Simulation summary

RbCrSe2 (No. 166), up-down-up-down spin configuration by AM05 -> calculated electronic band gap 0.84 eV
Mg2AuGaSe4 (No. 121) by GGA-PBEsol -> E_form -0.75 eV atom⁻¹
Pb2SnCd2Te5 (No. 160) by vdW-DF2 (remark: doubtful: it includes the strain energy of another functional's geometry) -> E_form -0.23 eV atom⁻¹
NiCu4 (P42/m), at 4 GPa by optB88-vdW -> DOS within ~0.4 eV of E_F 0.482 states/eV per atom
Mg2CuAlTe4 (No. 121) by GGA-PBEsol (remark: without LO-TO splitting) -> highest-frequency Γ mode without LO–TO splitting 300 cm⁻¹
trirutile Cr2TeO6, ferromagnetically ordered by MS2 -> net spin moment 0.67 μ_B/atom
Li2PbSn (No. 216) by r²SCAN -> cell volume per atom 24.3 Å³ per atom
BaTeH6 (No. 5) by GGA-PBEsol -> m_h* (harmonic average over directions) 0.969 m_e, Hill shear modulus 10.00 GPa, Young's modulus E in the Hill approximation 26.13 GPa, Poisson's ratio (Voigt–Reuss–Hill average) 0.307, isotropic aggregate V_P 2.914 km/s
Ta2Mn3Al (No. 123), ε_biax = -1.2% in the (110) plane by optB86b-vdW -> cell volume per atom 13.4 Å³ per atom
VAu4 (No. 12) by optB86b-vdW -> DOS within ~0.4 eV of E_F 0.753 states/eV per atom, largest local magnetic moment (spin contribution) 1.947 μB; vs experiment: VAu4 (I4/m): ordered moment 1 μB (for V, pulsed-field magnetization)
NbMo3Se6Te2 (No. 8) by vdW-DF-C09 -> DOS within ~0.4 eV of E_F 0.333 states/eV per atom
Ta5Cu (No. 12) by r²SCAN -> mean bond length between the Ta site and its 12 nearest neighbours 2.931 angstrom
Fe4CoRh (No. 216) by SevenNet-l3i5 (machine-learned potential) -> Hill shear modulus 83.42 GPa, Young's modulus E in the Hill approximation 230.2 GPa, elastic stiffness c11 400.9 GPa, elastic stiffness c12 277.6 GPa, elastic stiffness c44 102.2 GPa, Poisson's ratio (Voigt–Reuss–Hill average) 0.380
Np2Ni2In (P4/mbm), +3.6% uniaxial strain along [110], other dimensions held by GGA-PBEsol (remark: not the ground state) -> net spin moment 1.44 μ_B/atom
FeCoGa (No. 156) by TASK -> net spin moment 1.23 μ_B/atom
W2RhAl3 (No. 166) by SevenNet-0 (machine-learned potential) (remark: without LO-TO splitting) -> highest-frequency Γ mode without LO–TO splitting 497 cm⁻¹
zinc aluminate spinel by GGA-PBEsol -> energy at which optical absorption first reaches 10 per micrometre 5.079 eV, R at 589 nm 9.469 %, real refractive index (589 nm) 1.889, absorption index k at 589 nm 0.000, real refractive index (193 nm) 2.105, absorption index k at 193 nm 0.267; vs experiment: refractive index 1.805 (gahnite (spinel), at 589 nm, natural mineral)
ordered Fe2NiIn0.5Ga0.5 (No. 115) by GGA-PBEsol -> net spin moment 1.22 μ_B/atom
Co3PdPt2 (No. 38), ferromagnetically ordered by HSE -> DOS within ~0.4 eV of E_F 0.361 states/eV per atom, spin polarisation of the electronic states near the Fermi level -37.64 %, largest local magnetic moment (spin contribution) 2.382 μB
MoPt12 (No. 204) by PBEsol+DMFT -> largest paramagnetic-state d-shell local moment at long times 0.102 μB, largest instantaneous d-shell moment m_inst 1.755 μB, quasiparticle mass enhancement 1.004
LaZn2GaAl (No. 44), ε_biax = +0.5% in the (001) plane by GGA-PBEsol -> cell volume per atom 19.3 Å³ per atom
Ti4GaC2O (No. 187) by r²SCAN -> cell volume per atom 11.7 Å³ per atom
LiTiRhSn (No. 216) by r²SCAN -> softest optical mode frequency at q = 0 (negative if unstable) 184.8 cm⁻¹
La4In2O (No. 139) by MACE-MPA-0 (machine-learned potential) -> Hill shear modulus 20.88 GPa, Young's modulus E in the Hill approximation 55.20 GPa, elastic stiffness c11 86.84 GPa, elastic stiffness c12 36.69 GPa, elastic stiffness c13 35.07 GPa, elastic stiffness c33 77.94 GPa
Nb3VCr2Co2 (Fmm2) by HSE12s -> calculated electronic band gap 0.00 eV
fct PtFe by GGA-PBEsol (remark: not the ground state) -> D_calc 15.65 g/cm³, mean NN distance 2.642 angstrom, lattice parameter a 2.700 angstrom, unit-cell edge length c 3.653 angstrom, mean bond length between the Fe site and its 12 nearest neighbours 2.661 angstrom; vs experiment: a = 2.719, c = 3.722 Å (ordered FePt, small tetragonal cell); PtFe (tetraferroplatinum, tetragonal, P4/mmm): density 15.16 g/cm³
Ni2AgCu5 (Pmm2), -3% uniaxial strain along [100], other dimensions held by HSE -> calculated electronic band gap 0.00 eV
NiMo2Si2 (C2/m), -1% uniaxial strain along [001] by PET-OMat-S (machine-learned potential) -> E_strained − E_unstrained -0.148 meV/atom, σ (uniaxial, tension positive) -0.246 GPa
LaMnNP (No. 129), ε_biax = +1.5% in the (001) plane by DFT-LDA (remark: doubtful) -> cell volume per atom 14.4 Å³ per atom
Nb2MnIn (No. 123) by MACE-MPA-0 (machine-learned potential) (remark: without LO-TO splitting) -> highest-frequency Γ mode without LO–TO splitting 197 cm⁻¹
Na2Li2IrO4 (No. 12) by TASK -> calculated electronic band gap 0.00 eV
BaSe2Mo2O11 (No. 36), ε_biax = +0.75% in the (010) plane by PET-MAD-S 1.6 (machine-learned potential) -> cell volume per atom 15.5 Å³ per atom